First-principles data

With HSE06, we obtain for tetragonal Mn3N2 [I4/mmm, tetragonal] (+3% uniaxial strain parallel to [001]) (remark: not the ground state) a highest spin magnetic moment among all atomic sites of 3.428 μ_B. In experiments on unstrained Mn3N2 (I4/mmm), the ordered moment is 3.4 μB (for Mn, 11 K, neutron powder diffraction).
Calculations on triclinic C10H6Cl2CuI4N2 [P-1, triclinic] with LDA+U yield a highest spin magnetic moment among all atomic sites of 0.529 μ_B.